{"formula": "Cu4 K1 S4(10-10) surface", "sg": "No. 164", "xc": "r²SCAN", "work function [eV]": 4.0}
{"formula": "Ca6 O8 Si1", "sg": "No. 225", "xc": "HSE06", "calculated bandgap [eV]": 4.3}
{"formula": "Mg13In3", "sg": "P-6m2", "xc": "r²SCAN", "magnetization M [μB per atom]": 0.0}
{"formula": "Ba8Ca8CrMo7F56", "sg": "P1", "xc": "r2SCAN+U", "calculated electronic band gap Eg with SOC included [eV]": 3.42}
{"formula": "CaGeO3", "sg": "P-1", "case": "(001) surface", "xc": "r²SCAN", "γ_surf [J m⁻²]": 0.5}
{"formula": "ordered Ga₀.₂₅Al₀.₇₅N(11-1) surface", "sg": "No. 8", "xc": "r²SCAN", "γ_surf [J m⁻²]": 2.3}
{"formula": "Fe4Al3", "sg": "R-3m", "xc": "r²SCAN", "maximum on-site magnetic moment [μB]": 2.63, "volume magnetization μ0M [T]": 1.25, "abs(P(EF)) [%]": 45, "energy gain of the FM state over the most stable alternative spin configuration [meV per magnetic atom]": 15}
{"formula": "hexagonal YInO₃", "sg": "No. 185", "xc": "HSE06", "calculated bandgap [eV]": 3.6, "expt.": "band gap 3.8 eV (powder, diffuse reflectance edge)"}
{"formula": "Cu1 Sb1(10-10) surface", "sg": "No. 194", "xc": "r²SCAN", "E_ads(H) from r2SCAN [eV]": 0.489}
{"formula": "RbCu2I3", "sg": "Pnma", "xc": "r²SCAN", "theoretical density [g/cm3]": 4.75, "E_compound − E_competing phases [meV/atom]": 3, "E_coh per atom [eV per atom]": 2.77}
{"formula": "ZB InP", "case": "Sr_In", "xc": "the study of a defect (r2SCAN+rVV10, against HSE06's band edges, with one trapped carrier's self-interaction removed)", "defect formation energy at mid-gap under the most favorable growth conditions [eV]": 2.33}
{"formula": "Ca1 In2 Se4", "sg": "No. 66", "xc": "r2SCAN+rVV10", "volume [Å3/atom]": 27}
{"formula": "ordered Ba₀.₂₅Sr₀.₇₅TiO₃", "sg": "No. 107", "case": "Sc_Ti", "xc": "the study of a defect (r2SCAN, against HSE06's band edges, with one trapped carrier's self-interaction removed)", "defect formation energy at mid-gap under the most favorable growth conditions [eV]": 0.12}
{"formula": "Cr1 Ga15 Si8 Te8", "sg": "No. 5", "xc": "r2SCAN+rVV10", "enthalpy of formation [eV per atom]": -0.1}
{"formula": "Cr1 Fe2 Ge1(111) surface", "sg": "No. 225", "xc": "r²SCAN", "γ_surf [J m⁻²]": 2.1}
{"formula": "CuZn2InS4", "sg": "I-4", "xc": "r²SCAN", "incompressibility [GPa]": 76}